* La$_{2}$Mn$_{2}$O$_{3}$Se$_{2}$ (I4/mmm), ↑↓↑↓ spin stacking of (101) planes: DFT-PBE volume 18.1 Å³ per atom
* AgGaSeTe (P4/mmm): DFT (r2SCAN) volume 22.7 Å³ per atom
* fergusonite LaNbO$_{4}$ (C2/c): DFT-PBEsol volume 13.5 Å³ per atom; vs experiment: volume = 13.95 Å³/atom (diffraction)
* α-PbO2-type SnO$_{2}$ (Pbcn): DFT-PBEsol volume 11.9 Å³ per atom; vs experiment: SnO2 (P42/mnm): volume = 11.91 Å³/atom (diffraction)
* TaSnPtS$_{6}$ (P3m1): vdW-DF-cx volume 20.1 Å³ per atom
* ScBiAl$_{2}$O$_{6}$ (R3), +0.8% [1$\bar{1}$00] uniaxial strain: DFT-PBE volume 10.8 Å³ per atom
* NbSiC2 (P3m1): PET-OMat-S (machine-learned potential) volume 12.5 Å³ per atom
* delta-NbN: TPSS volume 11.1 Å³ per atom; vs experiment: volume = 10.47 Å³/atom (diffraction)
* FeNiB$_{2}$ (P2$_{1}$/m), -0.75% [100] uniaxial strain: MACE-MPA-0 (machine-learned potential) volume 7.9 Å³ per atom
* A15 Zr$_{3}$Sn: DFT (r2SCAN) volume 22.4 Å³ per atom; vs experiment: volume = 22.31 Å³/atom (diffraction)
* Fe3CoB4 (Pm), -3% uniaxial strain along [010]: PET-OMat-S (machine-learned potential) volume 7.8 Å³ per atom
* HfTi$_{5}$C$_{3}$N$_{3}$ (Cm), under biaxial strain of +1.2% in the (100) plane: GFN1-xTB (tight binding) volume 10.0 Å³ per atom
* MnP-type FeAs (Pnma): DFT-PBE volume 13.5 Å³ per atom; vs experiment: volume = 13.81 Å³/atom (diffraction)
* corundum-type In2O3 (R-3c): optB88-vdW volume 13.1 Å³ per atom; vs experiment: volume = 12.61 Å³/atom (diffraction)
* TiO$_{2}$ (P3$_{2}$21): DFT (LDA) volume 19.2 Å³ per atom; vs experiment: TiO2 (P42/mnm): volume = 10.40 Å³/atom (diffraction)
* NbW$_{6}$ (Fmmm), -1% [001] uniaxial strain: PET-OMat-S (machine-learned potential) volume 16.4 Å³ per atom